formula & space group & case & measured & theory & remark & result \\
\hline
trigonal RhIrPt & P-3m1, No. 164 & - & - & r2SCAN & - & volume per atom 14.4 A^3/atom \\
tetragonal Zr$_{4}$Sn$_{3}$SiTe$_{4}$ & P-42m, No. 111 & - & - & r2SCAN & - & calculated electronic band gap 0.00 eV \\
orthorhombic FeCrO(PO$_{4}$) & Pnnm, No. 58 & - & - & r2SCAN+U & - & maximum local moment m$_{max}$ 3.35 Bohr magnetons; saturation magnetization 0.00 T; energy of the lowest non-ferromagnetic order relative to the ferromagnetic state -50 meV per magnetic atom \\
Ga2TeSe & R3m & (10-17) surface & - & r2SCAN & may be polar & surface energy per unit area 0.40 J/m² \\
monoclinic CsHg$_{2}$AuSi$_{2}$Te$_{6}$ (012) & P2/c, No. 13 & - & - & r2SCAN+rVV10 & - & surface energy per unit area 0.18 J/m² \\
orthorhombic Na$_{3}$Ca$_{2}$NbO$_{6}$ & Fddd, No. 70 & - & - & r2SCAN & - & calculated direct gap E$_{g}$^dir 4.29 eV \\
monoclinic ScIrO$_{4}$ & P2$_{1}$/c, No. 14 & - & - & r2SCAN & - & maximum local moment m$_{max}$ 0.68 Bohr magnetons; saturation magnetization 0.00 T; energy of the lowest non-ferromagnetic order relative to the ferromagnetic state -47 meV per magnetic atom \\
cubic TiAl$_{7}$ & Fm-3m, No. 225 & - & - & r2SCAN & - & theoretical density 3.10 g/cm3; energy above the lowest-energy combination of other phases 70 meV/atom; E$_{coh}$ per atom 3.88 eV per atom; total density of states (TDOS) at E$_{F}$ 0.61 per eV per atom \\
HfV2O7 & Pa-3 & - & - & r2SCAN+U & - & enthalpy of formation -2.82 eV per atom \\
monoclinic Co$_{2}$WN$_{3}$ & Cm, No. 8 & - & - & r2SCAN & - & enthalpy of formation -0.09 eV per atom \\
hexagonal MgPt$_{2}$Si (0001) & P6$_{3}$/mmc, No. 194 & - & - & r2SCAN & - & surface energy per unit area 1.37 J/m² \\
tetragonal Ta$_{16}$Ru$_{7}$ (001) & I4/mmm, No. 139 & slab: large & - & r2SCAN & - & r²SCAN ΔE$_{ads}$(H) -0.40 eV \\
trigonal Mg$_{2}$CdN$_{2}$ & P-3m1, No. 164 & - & - & HSE06 & - & calculated direct gap E$_{g}$^dir 1.89 eV; calculated band gap with SOC 1.49 eV \\
tetragonal ScGa$_{3}$ & I4/mmm, No. 139 & - & - & r2SCAN & - & theoretical density 6.17 g/cm3; energy above the lowest-energy combination of other phases 29 meV/atom; E$_{coh}$ per atom 3.62 eV per atom; total density of states (TDOS) at E$_{F}$ 0.36 per eV per atom \\
ZrTa3N6 & P21/m & - & - & r2SCAN & - & volume per atom 11.0 A^3/atom \\
Bi3GaTa11NbO36 & P1 & (10-1) surface & - & r2SCAN & - & surface energy per unit area 0.73 J/m² \\
ZnTe & F-43m & - & volume = 28.08 Å³/atom (diffraction) & r2SCAN+rVV10 & - & volume per atom 28.1 A^3/atom \\
rhombohedral LaCdON & R-3m, No. 166 & - & - & DD-r2SCANH with spin-orbit coupling & - & difference between the lowest direct and fundamental band gaps (E$_{dir}$ − E$_{g}$) in DD-r2SCANH 0.05 eV \\
tetragonal ZnP$_{2}$ & - & carriers: holes & - & HSE06 & - & smallest HSE06 direct gap between the top two valence bands near the band edge 0.00 eV \\
tetragonal Ag$_{10}$Tc(PO$_{4}$)$_{4}$F & I-4, No. 82 & - & - & r2SCAN & the magnetic order is undecided & net magnetic moment μ 0.12 Bohr magnetons per atom \\
monoclinic GeNb$_{2}$O$_{6}$ & C2/c, No. 15 & - & - & PBEsol & - & shear modulus G 59 GPa; E 151 GPa \\
rhombohedral Ba$_{2}$Pd$_{3}$Ag$_{8}$Cd$_{6}$ & R-3m, No. 166 & - & - & r2SCAN & - & calculated electronic band gap 0.00 eV \\
β-ThSi$_{2}$ (20-21) & - & - & - & r2SCAN+rVV10 & - & surface energy per unit area 1.24 J/m² \\
tetragonal Cu$_{11}$Mg$_{2}$BeInSn$_{5}$Te$_{20}$ & I-4, No. 82 & - & - & r2SCAN+rVV10 & - & enthalpy of formation -0.26 eV per atom \\